DFT results

Mg3Y3AuCu2 (P-62m); DFT-PBEsol; mean density of states in a window of roughly ±0.2 eV centred on E_F: 0.888 states/eV per atom; Voigt–Reuss–Hill shear modulus: 22.82 GPa; Hill-averaged Young's modulus: 61.61 GPa; elastic stiffness constant C11: 92.72 GPa; elastic stiffness constant C12: 50.91 GPa; elastic stiffness constant C13: 61.71 GPa
SrNiRuGe2 (F222); HSEsol (remark: doubtful: the cell and its end members may not have kept one structure); SrRu2Ge2–SrNi2Ge2 mixing energy (I4/mmm endmembers as reference): -13.20 meV per atom
hexagonal In2Pt3 (P6_3/mmc, No. 194), point defect Bi(Pt), 1 in 24; DFT (r2SCAN); mean density of states in a window of roughly ±0.4 eV centred on E_F: 0.271 states/eV per atom
tetragonal Ni2PtRu (I-4m2, No. 119), (100) face, 3.6 Å film; DFT (r2SCAN); net magnetization: 1.11 μ_B/atom
cubic Mo5Ta3 (Im-3m, No. 229); r²SCAN+SOC; mean density of states in a window of roughly ±0.4 eV centred on E_F: 0.542 states/eV per atom
orthorhombic NiRuTi2Ge2 (Pmn2_1, No. 31), (100) face, 11.4 Å film; DFT (r2SCAN); average distance from each atom to its closest neighbor: 2.422 angstrom; height difference between the highest and lowest nuclei in the film: 10.39 angstrom; minimum interatomic distance: 2.262 angstrom
trigonal Pt2Co3Rh (P-3m1, No. 164); DFT-PBEsol; V/N: 12.8 Å^3/atom
monoclinic SrP2 (P2_1/c, No. 14), (001) face, 8.9 Å film; DFT-PBEsol (remark: doubtful: the cells may differ in a second way, such as a distortion that only some of them made, so their differences needn't come from the stated change); electron affinity: 3.22 eV
triclinic ordered Si0.25Ge0.75SSe (P1, No. 1); rev-vdW-DF2; average electron effective mass: 0.84 m_0
PtCo2Si2, (100) surface slab, about 13 Å thick (on the ordered crystal's own axes), with Ru for the outermost Co; hybrid DFT (HSE06); calculated E_gap: 0.00 eV
cubic Ru2TiGe (Fm-3m, No. 225), (110) face, 8.5 Å film; r²SCAN+SOC; mean density of states in a window of roughly ±0.2 eV centred on E_F: 0.474 states/eV per atom
orthorhombic Ta7GeCo4 (Imma, No. 74), far pair; r²SCAN+SOC (remark: doubtful: the average over energy may be far from the value at the Fermi level itself, and can even change the other way); mean density of states in a window of roughly ±0.4 eV centred on E_F: 0.846 states/eV per atom
orthorhombic ordered Ba0.5Sr1.5IrO4 (Amm2, No. 38); DFT (r2SCAN) (remark: doubtful: the cell and its end members may not have kept one structure); Ba2IrO4–Sr2IrO4 mixing energy (I4/mmm endmembers as reference): 6.724 meV per atom
triclinic MoTa7 (P-1, No. 2), point defect Mo(Ta) (q = 0) (next to 8 Ta), 32-atom cell, Ta-rich; DFT (r2SCAN); defect formation enthalpy ΔH_f: -0.13 eV
orthorhombic PtPd5Ge3 (Amm2, No. 38); DFT-PBEsol; formation energy per atom: -0.56 eV per atom
monoclinic ordered In0.5Ga0.375Al0.125As (Pm, No. 6), point defect V(As) (q = 0) (site 7 of 8), 32-atom cell, from the pure elements; r²SCAN+SOC (remark: doubtful: it includes the strain energy of another functional's geometry); defect formation enthalpy ΔH_f: 3.01 eV
monoclinic Al2ZnTi5 (C2/m, No. 12), point defect Pb(Al), 1 in 8; DFT-PBEsol (remark: doubtful: it relaxed to a cell whose proportions differ from the given one's by over 8%); substitution energy: 1.14 eV
monoclinic WZnS4 (C2/c, No. 15); rev-vdW-DF2; formation energy per atom: -0.49 eV per atom
tetragonal ordered Sr0.5Ca0.5B2C2 (I422, No. 97); r²SCANh; V/N: 11.3 Å^3/atom
orthorhombic Ni5Pt3 (Cmmm, No. 65), point defect Co(Pt) (next to 8 Ni and 4 Pt), 1 in 12; DFT-PBEsol; mean density of states in a window of roughly ±0.4 eV centred on E_F: 1.469 states/eV per atom; spin polarization near E_F: -45.42 %; total magnetic moment per cell: 18.93 μ_B; largest local spin magnetic moment μ_spin: 1.948 μ_B
tetragonal Sn4Rh (P4/nbm, No. 125), (100) face, 12.6 Å film; DFT (r2SCAN); surface energy: 0.91 J/m^2
tetragonal SnGeC5Si (I-4, No. 82); hybrid DFT (HSE06); onset energy of strong light absorption (abs. coeff. 10/μm): 4.230 eV; optical reflectivity at a wavelength of 589 nm: 22.41 %; refractive index at a wavelength of 589 nm: 2.797; extinction coefficient k at 589 nm: 0.018; refractive index at a wavelength of 193 nm: 3.565; extinction coefficient k at 193 nm: 1.448
HfZr3Ni2Ge2Si2 (Cm); DFT (r2SCAN); formation energy per atom: -0.90 eV per atom
rhombohedral ordered InTe0.4Se0.2S0.4 (R-3m, No. 166), (11-20) face, 6.2 Å film; r²SCAN+SOC; WF: 4.70 eV
orthorhombic ordered MgIn0.5Ga0.5 (F222, No. 22); DFT-PBEsol; V/N: 20.7 Å^3/atom
hexagonal Ag3Pt2La (P6/mmm, No. 191), point defect Ag(Pt) (q = 0), 36-atom cell; optB86b-vdW; mean density of states in a window of roughly ±0.4 eV centred on E_F: 0.380 states/eV per atom
monoclinic ordered TaW1.5Mo0.5N3 (Cm, No. 8), point defect V(N) (q = 0) (next to 1 Ta and 5 W), 36-atom cell, from the pure elements; MACE-MPA-0 (machine-learned potential); defect formation enthalpy ΔH_f: 1.67 eV
scheelite-type strontium molybdate (I4_1/a, No. 88); DFT (LDA); V/N: 13.8 Å^3/atom [measured: volume = 14.64 Å³/atom (298 K, diffraction)]
MgYAuCu, (110) film, about 7 Å thick, with Pd for the outermost Au; hybrid DFT (HSE06); calculated E_gap: 0.00 eV
tetragonal ordered Hg0.5Zn0.5S (I-42d, No. 122); Stillinger-Weber (force field); elastic stiffness constant C44: 27.31 GPa; ν_H: 0.360; v_L (polycrystal): 4.148 km/s; v_t (polycrystal): 1.939 km/s; θ_D^el: 230.8 K
orthorhombic AlGa5P5Sb (Pmm2, No. 25), point defect Ga(P) (q = 0) (site 2 of 5), 24-atom cell; DFT-PBEsol (remark: doubtful); total magnetic moment per cell: 0.323 μ_B; largest local spin magnetic moment μ_spin: 0.051 μ_B
orthorhombic ordered Sn0.5Ge0.5N (Ima2, No. 46); DFT-PBEsol; average electron effective mass: 0.26 m_0